Computed values

ordered In0.5Ga0.5N in P-4m2, tetragonal, biaxially strained by -2% in the (001) plane by r²SCAN -> mean atomic volume 13.2 Å3/atom
CuAu-ordered GaAs0.5Sb0.5 in P-4m2, tetragonal by LDA -> compression modulus 62 GPa
Zr5CN4 in C2/m, monoclinic, biaxially strained by +1.6% in the (100) plane by r²SCAN -> mean atomic volume 12.6 Å3/atom
ordered W0.5Mo0.5GeSi in Amm2, orthorhombic by MACE-MPA-0 (machine-learned potential) -> mean atomic volume 14.4 Å3/atom
antifluorite Li2Se in Fm-3m by GW (G0W0@PBE) -> calculated VBM–CBM gap 4.49 eV
CrTaO4 (chromium tantalate) in Cmmm, orthorhombic by GGA-PBEsol -> net spin moment 0.50 Bohr magnetons per atom
ordered W0.5Mo0.5S2 in P-6m2, hexagonal by PBE+D3(BJ) -> calculated VBM–CBM gap 0.80 eV; vs lab value: W0.5Mo0.5S2 (alloy, P63/mmc): band gap 1.4 eV (photoluminescence at ambient conditions)
Sr2HfRuO6 in I4/m, tetragonal by MACE-MPA-0 (machine-learned potential) -> lowest optical-branch frequency at the BZ center (negative for an imaginary mode) -36.14 cm-1